Simulation summary

According to DFT (LDA), Ti₃NbRu₄ [No. 47] has a mean density of states in a window of roughly ±0.2 eV centred on E_F of 0.480 states/eV per atom.
At the DFT (LDA) level, trimanganese silicide [No. 123] shows a computed bandgap of 0.00 eV. As measured, Mn3Si (Fm-3m) has a band gap of 0 eV (a metal, no gap).
According to DFT-HSE06, LaYCu₂Al₆ [No. 38] has an enthalpy of formation of -0.52 eV per atom.
According to BLYP, LiCuGa₂Se₄ [No. 121] (+1% strain along [100], no Poisson relaxation) has a computed bandgap of 0.53 eV.
According to DFT-PBEsol, ZrVW₄ [No. 216] has a minimum optical phonon frequency ω_min at the Γ point (imaginary modes negative) of 115.8 cm-1, an electron-phonon coupling constant λ of 0.361 and an electron mean free path at room temperature of 6.718 nm.
According to DFT-HSE06, RhLiCu₄ [No. 216] has a minimum optical phonon frequency ω_min at the Γ point (imaginary modes negative) of 23.44 cm-1.
According to DFT-r2SCAN, SrCa2Al [P4mm] has a basal-plane ρ_e-ph at room temperature of 36.66 μΩ cm, a phonon resistivity ρ_ph parallel to c at room temperature of 29.57 μΩ cm, an electron-phonon coupling constant λ of 0.369 and an electron mean free path at room temperature of 6.932 nm.
According to WC, RbPN₂ [No. 227] has a computed bandgap of 2.76 eV.
According to EAM (force field), Ti5MoCo4 [P4/mmm] (-1.5% biaxial strain in the (110) plane) has a strain energy of 5.381 meV/atom and a half-trace of the in-plane stress tensor (compression negative) of -4.062 GPa.
According to DFT-PBEsol, zirconium orthogermanate [No. 65] (pressure: 4 GPa) has an average volume per atom of 10.9 Å³/atom. In the lab, ZrGeO4 (I41/a) at ambient pressure shows a volume of 10.41 Å³/atom (diffraction).
At the MS-PBEl level, PdPtS₂ [No. 47] shows an average volume per atom of 18.8 Å³/atom.
According to SG4, LaBiGa₂O₆ [No. 146] has a hole effective mass (harmonic mean over directions) of 1.626 mₑ.